{"formula": "NiPt3(11-20) surface", "sg": "#166", "case": "5.4 Å film", "xc": "DFT (PBEsol)", "surface energy per unit area [J/m²]": 2.4}
{"formula": "AgBaNaSe4Sn(100) surface", "sg": "#82", "case": "11.1 Å film", "xc": "PBEsol+D3(BJ)+SOC", "electron affinity (EA) [eV]": 4.1}
{"formula": "Sc6PTe3Se2", "sg": "C2/m", "case": "neutral Te vacancy (site 1 of 2), 36-atom cell", "xc": "HISS", "N(E) within ~0.4 eV of E_F [states/eV per atom]": 0.360}
{"formula": "rutile-type iridium oxide", "xc": "DFT (r2SCAN)", "mean atomic volume [Å3/atom]": 11, "experiment": "volume 10.68 Å³/atom (diffraction)"}